Simulation summary

1. ZnTe (Cmcm): r2SCAN+rVV10 volume per atom 24 Å³/atom [measured: ZnTe (F-43m): volume 28.22 Å³/atom (diffraction)]
2. LiBrO₃·H₂O (#1): rev-vdW-DF2 theoretical Eg 3.8 eV
3. Ga₂O₄Zn (#74): r²SCAN separation ΔE between the top valence band and the next lower band at the hole band edge 0.20 eV, minimum interband spacing to the next-higher band over near-edge electron states 2.76 eV, minimum splitting between the top two valence bands near the VBM 0.13 eV
4. CsF₃O₂W (#46): r²SCAN total (electronic + ionic) dielectric constant 8
5. KNaAl2Te4 (P4/mcc): r2SCAN+rVV10 frequency of the lowest-lying optical mode 50 cm-1, wavenumber of the highest vibrational mode at the Brillouin zone center with TO–LO splitting 364 cm-1, frequency of Na vibrating in phase with its periodic images 94 cm-1
6. Cl₂NbS₂ (#12): r2SCAN+D3 formation energy from the elements -1.3 eV per atom
7. Ga₂Se₃ (#21): HSE theoretical Eg 1.7 eV [measured: Ga2Se3 (β, Cc): band gap 1.96 eV (300 K, indirect, electroabsorption)]
8. Cd₃Cl₂O₈Te₃ (#18): r2SCAN+D4 lowest zone-centre optical mode frequency 54 cm-1, wavenumber of the highest vibrational mode at the Brillouin zone center with TO–LO splitting 729 cm-1, smallest eigenvalue of the total (electronic + ionic) static dielectric tensor 11.16